Calculated properties

crystal  space group  system  method  remark  calculated bandgap [eV]  expt.
Sr₂ZnAl₃  No. 8  (0 1 0) surface, film thickness 9.4 Å  HSE06 hybrid DFT  -  0.00  -
AlSiP₃  No. 62  (1 0 0) surface, film thickness 5.9 Å  HSE06 hybrid DFT  doubtful: the cells may differ in a second way, such as a distortion that only some of them made, so their differences needn't come from the stated change  1.77  -
Ni₂SnSb  No. 57  (1 0 0) surface, film thickness 7.9 Å  HSE06 hybrid DFT  -  0.00  -
SrTlO2Br  P21/m  (010) surface, 4.4 Å film  HSE03  -  3.70  -
copper germanide  No. 221  -  HISS  -  0.00  -
V4W5  C2/m  (010) surface, 8.6 Å film  HSE06 hybrid DFT  -  0.00  -
CaO₄Cl₂  No. 68  atomically thin sheet, 1L  HISS  -  5.72  -
Sc₂Ag₂C  -  (112̄0) surface slab, around 10 Å in thickness, indices relative to the ordered structure's axes  HSE06 hybrid DFT  -  0.00  -
MoNi₄  No. 12  -  DFT (PBEsol)  -  0.00  MoNi4 (I4/m): band gap 0 eV (metallic, no gap)
MgAgBi  F-43m  (110) surface, 21.1 Å film  MVS  -  0.00  -
Cs₂Tl₃I₂Br₃  No. 12  -  DFT (PBEsol)  -  2.50  -
Na₂MoCl₅F  No. 8  -  HSE06 hybrid DFT  -  1.40  -
ordered Hf₀.₅Zr₀.₅STe  No. 12  atomically thin sheet, 2-layer slab  r2SCAN+SOC  -  0.00  -
MgRuO₄  -  (001) surface slab, film thickness ca. 8 Å, Miller indices {101} in the underlying tetragonal lattice, S substitution at the outermost O positions  DFT (PBEsol)  -  0.00  -
ordered RuAl₁.₅Ga₀.₅  No. 5  -  HSE03  -  0.43  -
rutile molybdenum dioxide  -  -  PBEsol+DMFT  -  0.00  -
Sc₂GeS  No. 166  (101̄0) surface, film thickness 4.3 Å  HSE06 hybrid DFT  -  0.00  -
Rb₃MoSe₄  No. 217  -  TM  -  0.00  -
Pt₂AuAg₈  No. 12  -  rMS-RPBEl  -  0.00  -
CaMnRhP2  I-4m2  (100) surface, 7.9 Å film  HSE06 hybrid DFT  -  0.00  -
La3Pt3Ge  P-1  (010) surface, 10.9 Å film  HISS  -  0.00  -
zeta-Fe2N-type CV₂  -  (1 1 0) surface, film thickness 10.6 Å  DFT-LDA  -  0.00  bulk VC0.5 (alloy, orthorhombic, Pbcn): band gap 0 eV (a metal, no gap)
La2SnGe2  P4/mbm  -  HSE06 hybrid DFT  -  0.00  -
AuCu4  Immm  -  r2SCAN+D4  -  0.00  -
CsAgBr₂  No. 129  (0 0 1) surface, film thickness 10.1 Å  HSE06 hybrid DFT  -  3.24  -
Sc₃AuAl₂  No. 123  -  DFT (PBEsol)  -  0.00  -
SrPdRuGe₂  No. 119  (1 0 0) surface, film thickness 4.2 Å  HSE06 hybrid DFT  -  0.00  -
La₃CoGa₃Ge₂  No. 189  (101̄0) surface, film thickness 6.2 Å  HSE06 hybrid DFT  -  0.00  -
ordered Hf₀.₅Ti₀.₅ZrSeO₅  No. 8  -  rSCAN  -  0.40  -
half-Heusler TiRhSb  F-43m  (110) surface, 4.3 Å film  DFT-LDA  doubtful: the gap is so narrow that the bands may be crossed or inverted  0.13  -
Na₂TiO₃  No. 15  -  HSE12s  -  5.79  -
CoPtNi3Al3  P4mm  (110) surface, 10.0 Å film  HSE06 hybrid DFT  -  0.00  -